Task: estimate the GFN1-xTB (tight binding) result for ordered In0.75Ga0.25N [#156].
Answer: mean atomic volume 16.1 Å^3/atom

Q: What does PBEsol give for ordered LiTa0.5Nb0.5S3 [#148] (remark: doubtful)?
A: The N(E) within ~0.2 eV of E_F is 0.056 states/eV per atom.

Q: What does PBE+D3(BJ) give for ilmenite CdSnO3?
A: The theoretical lowest direct bandgap is 0.989 eV.
In the lab, CdSnO3 (R-3) shows a band gap of 3.07 eV (ilmenite).

Q: What does GLLB-SC give for ordered Sn0.2Si0.8C [#156] (-3% uniaxial strain parallel to [1-100])?
A: The electron effective mass m* is 0.39 mₑ.

Task: estimate the revPBE+D3(BJ) result for InAlPSb [Pmm2] (+1% biaxial strain in the (001) plane) (remark: without LO-TO splitting).
Answer: ω_max(Γ) 379 1/cm

Task: estimate the PET-OMAD-S (machine-learned potential) result for Ba2YTaO6 [Fm-3m].
Answer: v_L (polycrystal) 5.901 km s⁻¹, aggregate shear-wave velocity V_S 3.334 km s⁻¹ and Debye characteristic temperature from elastic data 448.4 K

Task: estimate the PBEsol result for MoCrC2 [P63/mmc].
Answer: lattice constant a 2.794 angstrom, c-axis length 10.86 angstrom, ρ 7.777 g/cm³, average nearest-neighbor distance 2.074 angstrom, d_min(Cr–first shell) 2.037 angstrom and d_max from Cr to its first coordination shell 2.037 angstrom

Q: What does PBEsol give for NiCuSbAs [P3m1]?
A: The mean atomic volume is 16.4 Å^3/atom.

Task: estimate the PBEsol result for AlF3 [Pm-3m] (-3% biaxial strain in the (001) plane).
Answer: electron effective mass m* 0.55 mₑ

Task: estimate the PET-OMat-S (machine-learned potential) result for Mn2Fe2PdNi3 [#99].
Answer: lowest optical phonon frequency at Γ (imaginary shown as negative) 73.61 1/cm

Q: What does PBE give for DyNiGa [Pnma]?
A: The lattice constant a is 6.843 angstrom, the cell length b is 4.279 angstrom and the c-axis length is 7.346 angstrom.

Q: What does rev-vdW-DF2 give for MoO3 [Cmcm]?
A: The mean atomic volume is 12.7 Å^3/atom.
Experiment gives MoO3 (Pnma) a volume of 12.68 Å³/atom (diffraction).